Simulation summary

compound; symmetry; system; theory; result; experimental value
monoclinic B2SO6; P21/c; -; r2SCAN+rVV10; volume 11 Å³/atom; -
tetragonal MgAs2O6; P42/mnm; -; DFT-HSE06; "theoretical least direct gap 2.86 eV; density 5.36 g/cm³; energy above competing phases 126 meV/atom"; -
cubic K7Hg4TlTe4; P-43m; -; DFT-HSE06; theoretical band gap 1.6 eV; -
rhombohedral Bi10Se3; R-3m; -; r2SCAN+D4; bulk modulus 31 GPa; -
monoclinic LiCuAlBS4; Pc; -; r2SCAN, without spin-orbit coupling, over all directions; mean electron mass 0.88 m_e; -
Ce2ThO6; Immm; -; DFT-r2SCAN; net moment 0.0 μB/atom; -
trigonal SrMgBiI; P-3m1; -; DFT-HSE06; theoretical band gap 1.9 eV; -
orthorhombic CdZnSeS; Pna21; -; DFT-HSE06; theoretical band gap 2.2 eV; Cd0.5Zn0.5S0.5Se0.5 (wurtzite, P63mc): band gap 2.43 eV (film, 300 K, optical transmission)
magnesite (magnesium carbonate); R-3c; -; DFT-r2SCAN; "shear modulus 72 GPa; Young's modulus 179 GPa"; shear modulus 68 GPa (Voigt-Reuss-Hill average of ultrasonic constants), Young's modulus 169.7 GPa (magnesite)
tetragonal Fe2Ga (110); P4/mmm; -; DFT-r2SCAN; surface energy 2.0 J/m2; -
SnSi9; C2/m; (001) surface; DFT-r2SCAN; surface energy 1.4 J/m2; -
orthorhombic Zr2AlSi; Amm2; -; DFT-r2SCAN; "density 5.25 g/cm³; energy above competing phases 25 meV/atom; cohesive energy 5.69 eV/atom; states at Fermi level 0.48 per eV per atom"; -
tetragonal Sc16Ge11Te; P-4; -; DFT-r2SCAN; energy of formation -0.9 eV/atom; -
cubic Pb2Gd2O7; Fd-3m; -; DFT-r2SCAN; "density 9.00 g/cm³; energy above competing phases -65 meV/atom; cohesive energy 5.33 eV/atom"; -
monoclinic Li7Hf14N18; C2/m; -; DFT-r2SCAN; energy of formation -1.6 eV/atom; -
tetragonal HfGe (001); I41/amd; -; DFT-r2SCAN; work function 4.4 eV; -
Pb3TiO5; P21; -; DFT-HSE06; net moment 0.0 μB/atom; -
monoclinic Cu12Zn6Ge5PoSe24; C2; -; DFT-HSE06; theoretical band gap 0.9 eV; -
pyrite-type rhodium ditelluride; -; -; DFT-r2SCAN; net moment 0.0 μB/atom; -
orthorhombic Co15Ni2Sn; Cmcm; -; DFT-r2SCAN; energy of formation 0.0 eV/atom; -
tetragonal BaOs2Si2; I4/mmm; -; DFT-r2SCAN; energy of formation -0.5 eV/atom; -
monoclinic CuPSe2; C2/c; -; r2SCAN+rVV10; "density 4.86 g/cm³; cohesive energy 3.45 eV/atom"; -
rhombohedral RbZr4O2N3; R3m; -; DFT-r2SCAN; net moment 0.0 μB/atom; -
rutile tin dioxide (100); P42/mnm; -; the study of adsorption in HSE06 (starting from r2SCAN+rVV10's structures); adsorption energy of CO by HSE06 -0.33 eV; -